BaAuInGe$_{2}$ in I4mm, No. 107 by HSEsol+SOC -> cell volume per atom 23.7 Å3/atom
A15 V3Ir in Pm-3n, -1.5% uniaxial strain along [001] by HSE06 hybrid DFT -> cell volume per atom 13.1 Å3/atom [observed: unstrained V3Ir (Pm-3n): volume = 13.70 Å³/atom (diffraction)]
C$_{7}$Ge$_{4}$Si in P3m1, No. 156 by DFT (PBEsol) -> ΔH$_{f}$ 0.79 eV/atom
ZrCuGeSi in P4/nmm, No. 129 by DFT (PBEsol) -> ΔH$_{f}$ -0.60 eV/atom
Y$_{2}$ScRh$_{3}$Ni$_{3}$In$_{3}$ in Imm2, No. 44, (010) plane strained biaxially by +1% by r2SCAN meta-GGA -> longest Rh–X distance (X = first-shell neighbor) 3.465 Å, out-of-plane strain normal to (010) -1.038 %
MgIr2Ga in P4/mmm, -0.75% biaxial strain in the (100) plane by r2SCAN+rVV10 -> cell volume per atom 13.8 Å3/atom
Nb$_{6}$RhAu in Pm$\bar{3}$, No. 200 by rSCAN -> cell volume per atom 17.4 Å3/atom
BaCaZn$_{2}$Cd$_{2}$ in P$\bar{3}$m1, No. 164 by r2SCAN+SOC -> ΔH$_{f}$ -0.30 eV/atom
SrCu$_{2}$SiS$_{3}$Se in P1, No. 1 by PET-MAD-S 1.6 (machine-learned potential) -> ΔH$_{f}$ -1.02 eV/atom
YInAl2N4 in I-4, +3% biaxial strain in the (001) plane by B3PW91 -> calculated E$_{g}$ 3.19 eV
AgNO3 in R-3c, +1.5% shear strain between [0001] and [11-20] by mBEEF -> calculated E$_{g}$ (direct) 2.291 eV
TiPtAu in P4/nmm, No. 129 by r2SCAN meta-GGA -> cell volume per atom 16.2 Å3/atom